Simulation summary

Within LDA, CdZrNi2 (P4/mmm, No. 123) (remark: without LO-TO splitting) is found to have a highest zone-center phonon frequency of 224 cm⁻¹.

MgZnSe2 (Pmn21, No. 31) was studied in HSE06 (remark: without LO-TO splitting), where its highest zone-center phonon frequency equals 275 cm⁻¹.

Sr6Ca2N4Se (R3m) (+1.6% biaxial strain in the (0001) plane, other dimensions held) was studied in r2SCAN (remark: without LO-TO splitting), where its highest zone-center phonon frequency equals 422 cm⁻¹.

Within PET-OMat-S+D3(BJ) (machine-learned potential), K2TaSBr5 (I4mm, No. 107) (remark: without LO-TO splitting) is found to have a highest zone-center phonon frequency of 468 cm⁻¹.

TiCoPtGa (I-4m2, No. 119) (at 4 GPa) was studied in r2SCAN (remark: without LO-TO splitting), where its highest zone-center phonon frequency equals 298 cm⁻¹.

In2Al2PBi3 (P-4m2, No. 115) was studied in PBEsol (remark: without LO-TO splitting), where its highest zone-center phonon frequency equals 304 cm⁻¹.

Within PBEsol, ZrHfZn4 (F-43m, No. 216) (in the ZrTiZn4 lattice) (remark: without LO-TO splitting) is found to have a highest zone-center phonon frequency of 302 cm⁻¹.

Ta3CuZn2 (P4/mmm) was studied in r2SCAN (remark: without LO-TO splitting), where its highest zone-center phonon frequency equals 232 cm⁻¹.

rock-salt CaO ((111) biaxial strain, ε = -1.6%) was studied in N12 (remark: without LO-TO splitting), where its highest zone-center phonon frequency equals 286 cm⁻¹. Experiment gives unstrained CaO (Fm-3m) a highest zone-centre phonon of 295 cm⁻¹ (infrared dielectric response).

Ba4P2IBr (P2/m, No. 10) was studied in r2SCAN (remark: without LO-TO splitting), where its highest zone-center phonon frequency equals 230 cm⁻¹.

Within PBEsol, BaY3Pd (Pm-3m, No. 221) (remark: without LO-TO splitting) is found to have a highest zone-center phonon frequency of 197 cm⁻¹.

Within r2SCAN+D4, K3Cu3P2 (R-3m, No. 166) (remark: without LO-TO splitting) is found to have a highest zone-center phonon frequency of 375 cm⁻¹.

Within PBEsol, VRh (P2/m) (+1% biaxial strain in the (001) plane) (remark: without LO-TO splitting) is found to have a highest zone-center phonon frequency of 295 cm⁻¹.

CaCu2Si2N (I4/mmm) was studied in HSE06 (remark: without LO-TO splitting), where its highest zone-center phonon frequency equals 1007 cm⁻¹.

ZrTiCo2Cu2In2 (P-4m2, No. 115) ((110) biaxial strain, ε = +1.6%) was studied in r2SCAN (remark: without LO-TO splitting), where its highest zone-center phonon frequency equals 243 cm⁻¹.

Within rVV10, Sn2PtS4Se2 (C2/m) (+1% biaxial strain in the (100) plane) (remark: without LO-TO splitting) is found to have a highest zone-center phonon frequency of 298 cm⁻¹.

InGaAlN3 (P3m1, No. 156) ((11-20) biaxial strain, ε = -1%) was studied in r2SCAN (remark: without LO-TO splitting), where its highest zone-center phonon frequency equals 780 cm⁻¹.

Within HSE06, CaLaZnNbO6 (P1, No. 1) (remark: without LO-TO splitting) is found to have a highest zone-center phonon frequency of 785 cm⁻¹.

Within PBEsol, Ca2MgAsClI2 (Pm) (remark: without LO-TO splitting) is found to have a highest zone-center phonon frequency of 330 cm⁻¹.

TiW2MoSi8 (Cmmm, No. 65) was studied in PET-OMat-S (machine-learned potential) (remark: without LO-TO splitting), where its highest zone-center phonon frequency equals 402 cm⁻¹.

Within r2SCAN, Mg4HgZnTe6 (P3m1) (remark: without LO-TO splitting) is found to have a highest zone-center phonon frequency of 280 cm⁻¹.

Within r2SCAN, ZnHgSe2 (Cm) (-1% uniaxial strain along [001]) (remark: without LO-TO splitting) is found to have a highest zone-center phonon frequency of 208 cm⁻¹.

Within PET-OMat-S (machine-learned potential), CsTl2InCl6 (R3) (on the lattice of CsK2InCl6) (remark: without LO-TO splitting) is found to have a highest zone-center phonon frequency of 249 cm⁻¹.

A15 Nb3Ir was studied in PBEsol (remark: without LO-TO splitting), where its highest zone-center phonon frequency equals 292 cm⁻¹.

Within HSE06, hcp Cd (at 6 GPa) (remark: doubtful: the k-mesh, or the interpolation on it, may be too coarse; without LO-TO splitting) is found to have a highest zone-center phonon frequency of 155 cm⁻¹.

Within r2SCAN, TiAgCu4 (F-43m) (+1.5% shear strain between [001] and [110]) (remark: without LO-TO splitting) is found to have a highest zone-center phonon frequency of 357 cm⁻¹.

Sr2TeBr2 (R-3m, No. 166) (+0.75% [0001] uniaxial strain) was studied in rVV10 (remark: without LO-TO splitting), where its highest zone-center phonon frequency equals 157 cm⁻¹.

InGa2Al3As6 (P3m1, No. 156) ((0001) biaxial strain, ε = +4.5%) was studied in GFN1-xTB (tight binding) (remark: without LO-TO splitting), where its highest zone-center phonon frequency equals 337 cm⁻¹.

LaZrZnCd (I4/mmm) was studied in HSE06 (remark: without LO-TO splitting), where its highest zone-center phonon frequency equals 181 cm⁻¹.

Within r2SCAN, Sr3AsBr3 (Pm-3m) (remark: without LO-TO splitting) is found to have a highest zone-center phonon frequency of 150 cm⁻¹.

Within HSE06, AlPdGa (P-6m2, No. 187) (remark: without LO-TO splitting) is found to have a highest zone-center phonon frequency of 225 cm⁻¹.

Within PET-OMat-S (machine-learned potential), RbReCl6 (R-3) (on the lattice of CsReCl6) (remark: without LO-TO splitting) is found to have a highest zone-center phonon frequency of 360 cm⁻¹.